Calculated properties

formula  symmetry  system  observed  theory  atomic volume [Å³ per atom]
W2Ru5Ir  Amm2  -  -  GGA-PBEsol  13.9
PbSn2S3  P-3m1  -  -  GGA-PBEsol  24.4
ordered HfGeSe0.75S0.25  I4mm  -  -  PET-OMat-S (machine-learned potential)  18.7
VS2  R3m  under uniaxial strain of -2.4% in the [1-100] direction  -  HSE06+D3(BJ)  16.0
Nb6PtAl  Pm-3  -  -  HSE06 hybrid DFT  17.1
Cs2GeCl5Br  I4mm  under uniaxial strain of +1.6% in the [110] direction  -  GGA-PBEsol  30.5
Cu3Te2  R32  -  -  r2SCAN meta-GGA  19.9
Cs2NaLiTe2  P-4m2  -  -  GGA-PBEsol  36.8
K4CuP2S8  P-1  -  -  MACE-MPA-0+D3(BJ) (machine-learned potential)  25.0
BaPtWO6  P312  -  -  r2SCAN meta-GGA  15.4
Fe5SiAs  P4/mmm  -  -  GGA-PBEsol  11.9
zircon-type HfSiO4  -  under uniaxial strain of +1.5% in the [001] direction  unstrained HfSiO4 (I41/amd): volume = 10.73 Å³/atom (diffraction)  SevenNet-l3i5 (machine-learned potential)  11.0
ordered Cs0.5K0.25Rb0.25CaSb  I4mm  under uniaxial strain of -1% in the [100] direction  -  GGA-PBEsol  40.2
NaSr2LaS4  P2/m  -  -  PBEsol+D3  25.3
BeCdSe2  P-4m2  +0.5% (001) biaxial strain  -  PET-MAD-S 1.6+D3(BJ) (machine-learned potential)  22.1
HfTiMnNi  P4mm  -  -  HSE06 hybrid DFT  14.5